Simulation summary

crystal & space group & system & method & remark & result & experiment \\
\hline
As2 In3 N1 & #156 & - & revTPSS & - & volume 24 Å³ per atom & - \\
MgPb2SnS4 & P2/m & -1.2% uniaxial strain along [100] & HISS & - & calculated band gap 0.2 eV & - \\
O6 Pb1 Ra1 Te1 & #149 & - & HISS & - & calculated smallest direct gap 3.996 eV & - \\
Os1 Sb4 & #20 & - & r²SCAN & doubtful & mean electronic relative permittivity 25.29; long-wavelength refractive index (mean over directions) 5.029 & - \\
Ba3 Ca2 S6 Sn1 & #5 & at the lattice parameters of Ba$_3$Pb$_2$SnS$_6$ & r²SCAN & - & mean electronic relative permittivity 5.068; long-wavelength refractive index (mean over directions) 2.251 & - \\
Pb$_3$O$_4$ (trilead tetraoxide) & #55 & +3% uniaxial strain parallel to [010] & PET-OMat-S (machine-learned potential) & - & volume 18 Å³ per atom & unstrained Pb3O4 (P42/mbc): volume = 18.20 Å³/atom (293 K, diffraction) \\
B1 Ga3 In2 Sb6 & #25 & - & r²SCAN & - & volume 29 Å³ per atom & - \\
La2Co4B2SiGe & Amm2 & - & r²SCAN & - & mean distance from Si to its 4 nearest neighbours 2.221 Å & - \\
As2 Ba1 Mg1 Sr1 & #8 & - & r²SCAN & - & mean distance from Ba to its 7 nearest neighbours 3.403 Å; mean distance from Sr to its 7 nearest neighbours 3.325 Å & - \\
L12 TiPd$_3$ & - & (001) in-plane biaxial strain of +2% & HSE & - & lowest optical phonon at the zone centre (negative if imaginary) 103.2 cm⁻¹ & - \\
Hg1 Mg1 Te4 Zn2 & #121 & - & GGA-PBEsol & - & elastic Debye temperature 182.2 K & - \\
Ca1 La1 N1 S1 & #160 & - & r²SCAN & doubtful & hole mass (harmonic mean over directions) 2.323 m_e & - \\
C2 Nb3 & #160 & - & PET-OMAD-S (machine-learned potential) & - & shear modulus (Hill average) 41.88 GPa; Young's modulus (Hill average) 117.7 GPa; elastic constant C11 373.9 GPa; elastic constant C12 113.2 GPa; elastic constant C13 128.5 GPa; elastic constant C33 374.3 GPa & - \\
Ag1 Br2 Cs1 & #166 & - & GGA-PBEsol & - & elastic constant C11 27.48 GPa; elastic constant C12 29.53 GPa; elastic constant C13 22.23 GPa; elastic constant C33 40.26 GPa; elastic constant C44 11.42 GPa & - \\
VTa3CN3 & P3m1 & on the lattice of VW3CN3 & GGA-PBEsol & - & density of states within about 0.2 eV of the Fermi level 0.388 states/eV per atom & - \\
ZrS$_2$ (zirconium disulphide) & #186 & - & vdW-DF-C09 & - & volume 22 Å³ per atom & - \\
Bi2 In2 Pb1 & #12 & - & BLYP & doubtful & density of states within about 0.2 eV of the Fermi level 0.373 states/eV per atom & - \\
Ge2 O8 Ti1 Zr1 & #71 & at a pressure of 5 GPa & r²SCAN & - & calculated smallest direct gap 1.996 eV & - \\
Na1 O1 Rb1 & #216 & - & GGA-PBEsol & - & static dielectric constant 11 & - \\
Mg2CdZnTe4 & Cm & +0.75% uniaxial strain along [010] & DFT-LDA & - & calculated band gap 1.2 eV & - \\
Hf4 In1 Nb4 Zn1 & #65 & - & r²SCAN & - & lowest optical phonon at the zone centre (negative if imaginary) 72.77 cm⁻¹ & - \\
V2In & I4/mmm & - & PET-OMat-S (machine-learned potential) & - & lowest optical phonon at the zone centre (negative if imaginary) 151.9 cm⁻¹ & - \\
As1 Bi1 K4 Na2 & #187 & - & GGA-PBEsol & without LO-TO splitting & highest zone-center phonon 166 cm⁻¹ & - \\
Al5 As3 In2 N4 & #8 & - & optB86b-vdW & - & calculated band gap 0.0 eV & - \\
Cd4 Hg1 S6 Zn1 & #156 & - & r²SCAN & without LO-TO splitting & highest zone-center phonon 323 cm⁻¹ & - \\
Sr2CaI6 & P-62m & - & GGA-PBEsol & doubtful: the cell and its end members may not have kept one structure & energy of mixing from SrI2 and CaI2 in the P-62m structure -9.383 meV/atom & - \\
rock-salt lead monotelluride & - & +2.4% uniaxial strain parallel to [111] & r²SCAN+rVV10 & - & energy relative to the unstrained cell 2.474 meV/atom; uniaxial stress, positive in tension 1.004 GPa & - \\
Au3 Ta4 Zn1 Zr4 & #107 & - & MACE-MPA-0 (machine-learned potential) & - & elastic constant C44 56.14 GPa; Poisson's ratio (Hill average) 0.357; longitudinal speed of sound in a polycrystal 3.986 km/s; transverse speed of sound in a polycrystal 1.882 km/s; elastic Debye temperature 235.2 K & - \\
Ag1 I1 K2 O1 & #123 & - & HSE & - & calculated smallest direct gap 3.464 eV & - \\
N1 V1 Zr1 & #156 & - & DFT-LDA & - & formation energy -1.4 eV per atom & - \\
PtSi2 & Pnnm & - & WC & - & density of states within about 0.4 eV of the Fermi level 0.335 states/eV per atom & - \\
S2 Se4 Ti3 & #164 & - & HSE12s & - & density of states within about 0.2 eV of the Fermi level 0.126 states/eV per atom & - \\